Computed values

With r2SCAN, we obtain for Sr2Si3Al5 (P-4m2) a volume of 21.1 Å³ per atom. Calculations on Pb2SnSTe2 (P3m1) (under biaxial strain of +1.6% in the (0001) plane) with PBEsol yield a volume of 30.3 Å³ per atom. Calculations on AlBAs2 (R3m) with r2SCAN+D3(BJ) yield a volume of 18.0 Å³ per atom. Calculations on Al3NPAs (P3m1) (-1% uniaxial strain along [1-100]) with PBEsol yield a volume of 17.5 Å³ per atom. With PBEsol, we obtain for GaAlB2N4 (R3m) (under biaxial strain of -0.5% in the (0001) plane) a volume of 8.3 Å³ per atom. Calculations on YCo2P2 (I4/mmm) (under biaxial strain of -0.8% in the (100) plane) with SevenNet-l3i5 (machine-learned potential) yield a volume of 13.8 Å³ per atom. With PBEsol, we obtain for SrCoO6Br (P312) (ε_[0001] = +1%, uniaxial) a volume of 12.5 Å³ per atom. With PBEsol, we obtain for Pt2Mo-type MoNi2 (under biaxial strain of -3% in the (001) plane) a volume of 11.5 Å³ per atom. With optB88-vdW, we obtain for HgCd2S2Se (R3m) a volume of 27.4 Å³ per atom. Calculations on MgCdZn2S4 (P-42m) (under biaxial strain of -2% in the (001) plane) with PBEsol+D3(BJ) yield a volume of 20.4 Å³ per atom. Experiment gives InP (F-43m) a volume of 25.41 Å³/atom (diffraction). Calculations on rock-salt InP (Fm-3m) with LDA yield a volume of 19.8 Å³ per atom. Calculations on Ca6SnO8 (Fm-3m) (at 3 GPa) with r2SCAN+D3(BJ) yield a volume of 13.9 Å³ per atom.